Simulation summary

## Cs2RbBr3 (P-3m1, trigonal)
r²SCAN+rVV10 results
quadrupole coupling size (Rb): 3.93 MHz
highest NQR line (Rb): 1.97 MHz

## Tl2MnBr2Cl2 (C2/m)
r²SCAN+U+rVV10 results
electron mass (at 2° from c): 0.36 m_e
electron mass (along b): 0.61 m_e
electron mass (at 2° from the normal to the bc plane): 1.6 m_e

## Ca2CoPdO5 (Cmc2_1, orthorhombic)
r²SCAN+U results
computed least direct gap: 0.53 eV

## BaCu2Ga2 (C2/c, monoclinic)
r2SCAN results
mean Bader charge (Ba): 1.28 e
mean Bader charge (Cu): -0.47 e
mean Bader charge (Ga): -0.17 e

## ZrWMoO8 (P3m1)
r²SCAN+rVV10 shifted to the HSE06 gap results
refractive index at 589 nm (across c): 2.05
refractive index at 589 nm (along c): 2.09

## Y7PtBr12 (R-3, rhombohedral)
r²SCAN+rVV10 results
net spin moment (with spin-orbit coupling): 0.99 μB per formula unit

## V3CrIr4 (Cmmm, orthorhombic)
r2SCAN results
remark: metallic, and in good metals electrons carry most of the heat
bulk over shear modulus: 2.01
longitudinal sound speed: 5.42 km/s
transverse sound speed: 2.97 km/s
mean sound speed: 3.31 km/s
Debye temperature: 412 K
minimum lattice thermal conductivity: 1.1 W/(m K)

## alpha-quartz SiO2 (P3_221, trigonal)
HSE06 results
computed least direct gap: 8.08 eV
computed band gap with spin-orbit coupling: 7.78 eV
experiment: band gap = 8.9 eV (hexagonal, direct); SiO2 (P42/mnm): optical gap = 8.75 eV (single crystal, 290 K, optical absorption threshold)

## NaCa2RuO6 (P21/c)
r2SCAN results
magnetisation: 0.095 T
spin polarisation at Fermi level: 100 %

## AcP2O6Cl (C2/c, monoclinic)
r2SCAN results
nearest neighbours (P–O): 1.48 Å
nearest neighbours (Ac–O): 2.51 Å
nearest neighbours (Ac–Cl): 2.87 Å

## CsPtSn2 (Cmcm)
r2SCAN results
permittivity at 633 nm (ε1): 0.26
permittivity at 633 nm (ε2): 14

## V4WRu (Cmmm)
r2SCAN results
colour CIELAB (L*): 83
colour CIELAB (a*): -3
colour CIELAB (b*): 4
colour CIELAB (C*): 5